Simulation summary

With PBEsol, we obtain for rock-salt ScN in Fm-3m, No. 225 a cell volume per atom of 11.1 Å³/atom. Experiment gives it a volume of 10.94 Å³/atom (diffraction). With PBEsol, we obtain for monoclinic sodium silver indium sulfide NaAgIn2S4 in C2/m, No. 12 (at 3 GPa) a cell volume per atom of 19.3 Å³/atom. Calculations on monoclinic ordered Zr0.5Ti0.5Si2 in C2/m, No. 12 (-1% biaxial strain in the (010) plane) with PET-MAD-S 1.6 (machine-learned potential) yield a cell volume per atom of 15.3 Å³/atom. With LDA, we obtain for SnGeSi14 in P-4m2 a cell volume per atom of 20.4 Å³/atom. With PBEsol, we obtain for tetragonal intermetallic Pt2CuAl in P4/mmm, No. 123 (+1.2% uniaxial strain along [001]) a cell volume per atom of 13.7 Å³/atom. With PET-OMat-S (machine-learned potential), we obtain for GeSi4C5 in P3m1 a cell volume per atom of 10.8 Å³/atom. Calculations on TiMoN2 in P-3m1 with MACE-MPA-0 (machine-learned potential) yield a cell volume per atom of 9.9 Å³/atom. Calculations on W2Mo2S7Se in Pm with PBE+D3(BJ) yield a cell volume per atom of 17.7 Å³/atom. With r2SCAN, we obtain for tetragonal ordered NaAgSe0.25S0.25Te0.5 in I4mm, No. 107 a cell volume per atom of 23.1 Å³/atom. Calculations on monoclinic lithium bismuth zirconium oxide LiBiZr2O6 in C2/m, No. 12 with MACE-MPA-0 (machine-learned potential) yield a cell volume per atom of 15.2 Å³/atom. Calculations on B-Nb2O5 (-1.6% uniaxial strain along [010]) with PBEsol yield a cell volume per atom of 11.9 Å³/atom. In the lab, unstrained Nb2O5 (C2/c) shows a volume of 11.91 Å³/atom (diffraction). With PBE, we obtain for Heusler Ru2FeSn a cell volume per atom of 15.0 Å³/atom. When Ru2FeSn (Fm-3m) is measured, the volume is 14.91 Å³/atom (diffraction).